Computed values

Within HSE06+D4, a Hg2ZnS2Se(11-20) slab [P3m1, #156] (film 4.2 angstroms in thickness) is found to have an electron affinity χ of 3.89 eV. Within DFT (r2SCAN), ordered Ge0.25Si0.75 [R-3m, #166] is found to have a length of lattice vector a of 4.894 angstrom and a unit-cell edge length c of 12.77 angstrom. an In2AlP3(010) slab [Cc, #9] (film 7.0 angstroms in thickness) was studied in DFT (LDA), where its electron affinity χ equals 4.05 eV. an ordered Li2S0.5Se0.5(11-20) slab [R-3m, #166] (film 6.2 angstroms in thickness) was studied in PET-OMat-S (machine-learned potential), where its surface energy γ equals 0.46 J/m2. Within DFT (PBE), In3AlSbP3 [Pmm2, #25] is found to have a ΔE_f of -0.24 eV/atom. Within DFT (PBE), a neutral Ag vacancy (site 2 of 2) in Ag2InGaS4 [I-4] (32-atom cell, from the pure elements) is found to have an E_f of 1.09 eV. beta-brass (CuZn) was studied in optB88-vdW, where its ΔE_f equals -0.12 eV/atom. When it is measured, the formation enthalpy is -23.9 kJ/mol. A neutral B antisite on the Al site (B(Al)) in AlBN2 [Cm, #8] (vs. pure elements, 32 atoms/cell) was studied in rev-vdW-DF2, where its E_f equals 1.19 eV. a Ca4CTeI2(010) slab [C2/m, #12] (film 8.3 angstroms in thickness) was studied in DFT (PBE), where its surface energy γ equals 0.42 J/m2. Within DFT (PBEsol), a ScVSi4(110) slab [F222, #22] (film 4.1 angstroms in thickness) is found to have a density of states N(E) averaged over approximately E_F ± 0.2 eV of 0.561 states/eV per atom. ordered Sn0.2Si0.8C [R3m, #160] was studied in PET-OMat-S (machine-learned potential), where its single-crystal elastic constant C44 equals 130.8 GPa. Ga3SbS4 [I4/mmm] was studied in DFT (LDA) (remark: doubtful: it includes the strain energy of another functional's geometry), where its ΔE_f equals -0.40 eV/atom.